Computed values

MgGeTeO₆ (#149), temperature: 300, grain: 20 by r²SCAN => κph ∥ c (300 K, BTE, r2SCAN) 7.02 W m⁻¹ K⁻¹
YB₃O₆ (#60), temperature: 300 by r²SCAN => κph ∥ c (300 K, BTE, r2SCAN) 9.26 W m⁻¹ K⁻¹
Cs5RbIn2Bi2As2 (C2/m), temperature: 300 by r²SCAN+rVV10 => κph ∥ c (300 K, BTE, r2SCAN) 0.25 W m⁻¹ K⁻¹
Al₂SeO₆ (#150), temperature: 300 by r²SCAN => κph ∥ c (300 K, BTE, r2SCAN) 19.52 W m⁻¹ K⁻¹
NaMoO2 (P-1), temperature: 300 by r²SCAN => κph ∥ c (300 K, BTE, r2SCAN) 6.85 W m⁻¹ K⁻¹
Zn₃GeP₂Se₂ (#115), temperature: 300 by r²SCAN+rVV10 => κph ∥ c (300 K, BTE, r2SCAN) 12.84 W m⁻¹ K⁻¹
K₃Na₂LiAsP₁₇ (#1), temperature: 300 by r²SCAN => κph ∥ c (300 K, BTE, r2SCAN) 0.32 W m⁻¹ K⁻¹
BaBe₂As₂ (#139), temperature: 300 by r²SCAN+rVV10 => κph ∥ c (300 K, BTE, r2SCAN) 3.94 W m⁻¹ K⁻¹
MgO, temperature: 300 by r²SCAN+rVV10 => κph ∥ c (300 K, BTE, r2SCAN) 62.66 W m⁻¹ K⁻¹ [observed: thermal conductivity 60 W/(m K) (295 K)]
K₂TaSbO₆ (#225), temperature: 300 by r²SCAN => κph ∥ c (300 K, BTE, r2SCAN) 18.95 W m⁻¹ K⁻¹
KVO₃ (#57), temperature: 300 by r²SCAN+rVV10 => κph ∥ c (300 K, BTE, r2SCAN) 2.15 W m⁻¹ K⁻¹
ZnGa2GeN4 (I-42m), temperature: 300, grain: 20 by r²SCAN => κph ∥ c (300 K, BTE, r2SCAN) 91.99 W m⁻¹ K⁻¹